Experimentally, unstrained PbS (cubic, Fm-3m) has a density of 7.5 g/cm³. When galena (PbS) (Fm-3m) (+1% uniaxial strain along [110]) is calculated with DFT (PBEsol), the density is 7.704 g/cm^3, the mean nearest-neighbour distance is 2.950 Å, the shortest Pb nearest-neighbour distance is 2.950 Å, the longest center-to-vertex distance in the Pb coordination polyhedron is 2.957 Å and the mean transverse strain ε_trans is -0.315 %.
We ran revPBE on a nanosheet of WS₂ (-1% biaxial strain in its plane) and found that its E_strain is 3.677 meV per atom and its mean in-plane 2D stress (positive = tensile) is -1.797 N/m.
Experimentally, BaTiO3 (P4mm) has a highest zone-centre phonon of 515 cm⁻¹ (single crystal, Raman). When cubic BaTiO₃ (Pm3̄m) is calculated with PET-OMat-S (machine-learned potential) (remark: without LO-TO splitting), the top zone-centre optical mode is 452 1/cm.
We ran DFT (PBE) on ordered Ge₀.₃₇₅Si₀.₆₂₅ (Cmm2) (at 2 GPa) and found that its average volume per atom is 21.2 Å^3/atom.